## monoclinic Al₂Au₄Gd₃ (C2/m)
DFT (r2SCAN) results
volume: 21.6 Å³ per atom

## trigonal Np₂CaCs₃O₉ (P3̄m1)
DFT (r2SCAN) results
volume: 17.0 Å³ per atom

## tetragonal BiZnCa₂N (P4/mmm)
DFT (r2SCAN) results
volume: 20.6 Å³ per atom

## cubic AlIrMnCr (F4̄3m)
DFT (r2SCAN) results
volume: 13.7 Å³ per atom

## monoclinic Sn₂Y₃Si₂ (C2/m)
DFT (r2SCAN) results
volume: 23.9 Å³ per atom

## orthorhombic VRaN₂ (Cmce)
DFT (r2SCAN) results
volume: 17.5 Å³ per atom

## FeRh3 (P63/mmc)
DFT (r2SCAN) results
volume: 13.5 Å³ per atom

## monoclinic K₃LuP₂O₈ (P2₁/m)
DFT (r2SCAN) results
volume: 13.6 Å³ per atom
observed: K3LuP2O8 (P-3): volume 14.68 Å³/atom (diffraction)

## orthorhombic Zn₂RuCa₂ (Immm)
DFT (r2SCAN) results
volume: 21.6 Å³ per atom

## monoclinic Au₄Cu₃Ni₂ (C2/m)
DFT (r2SCAN) results
volume: 13.9 Å³ per atom

## KIrCl4 (C2/c)
r²SCAN+rVV10 results
volume: 28.7 Å³ per atom

## orthorhombic GaBa₂GeTe₅ (Cmc2₁)
r²SCAN+rVV10 results
volume: 34.0 Å³ per atom

## cubic Zn₃PdSc (Pm3̄m)
DFT (r2SCAN) results
volume: 16.1 Å³ per atom

## CsTlCdCl6 (P312)
r²SCAN+rVV10 results
volume: 33.8 Å³ per atom

## monoclinic ZnLaC (C2/m)
DFT (r2SCAN) results
volume: 20.4 Å³ per atom

## cubic Al₁₇Zn₁₂ (I4̄3m)
DFT (r2SCAN) results
volume: 15.5 Å³ per atom

## Nd3Os4Ge13 (Pm-3n)
DFT (r2SCAN) results
volume: 19.0 Å³ per atom

## triclinic CoMgP₂O₇ (P1̄)
r²SCAN+U results
volume: 11.2 Å³ per atom

## cubic Ir₃Ru (Pm3̄m)
DFT (r2SCAN) results
volume: 14.0 Å³ per atom

## cubic InCrRh₂ (Fm3̄m)
DFT (r2SCAN) results
volume: 15.2 Å³ per atom

## tetragonal Pt₂V₅Ti (P4̄m2)
DFT (r2SCAN) results
volume: 14.0 Å³ per atom

## triclinic C₁₆H₂₂Br₆F₂N₂Sn (P1̄)
r²SCAN+rVV10 results
volume: 12.2 Å³ per atom
observed: volume 12.91 Å³/atom (296 K, diffraction)

## orthorhombic Pt₂RhMg (Cmmm)
DFT (r2SCAN) results
volume: 14.8 Å³ per atom

## tetragonal Al₃Au₄CuY₂ (P4̄m2)
DFT (r2SCAN) results
volume: 19.2 Å³ per atom

## orthorhombic RuTi₂ (Cmcm)
DFT (r2SCAN) results
volume: 15.2 Å³ per atom

## Fr2DyAgCl6 (Fm-3m)
r²SCAN+rVV10 results
volume: 30.3 Å³ per atom

## triclinic CdRaP₂O₇ (P1̄)
DFT (r2SCAN) results
volume: 14.1 Å³ per atom

## orthorhombic InAu₃Cu₄ (Pmma)
DFT (r2SCAN) results
volume: 14.9 Å³ per atom

## tetragonal AgCs₂Cl₅ (I4mm)
r²SCAN+rVV10 results
volume: 32.1 Å³ per atom

## hexagonal Ti₃Zr₃SiAs₂ (P6̄2m)
DFT (r2SCAN) results
volume: 17.6 Å³ per atom

## orthorhombic CeCmZr₂O₇ (Imma)
r²SCAN+U results
volume: 14.0 Å³ per atom

## Ba5Sr3Au2 (Ibam)
DFT (r2SCAN) results
volume: 53.3 Å³ per atom